Benchmark for C6H4ClCu2N5 (Cc)

### Volume
| source | value | notes |
|---|---|---|
| r2SCAN+rVV10 | 10.66 Å³/atom | calculated |
| lab | 11.31 Å³/atom | 298 K, diffraction |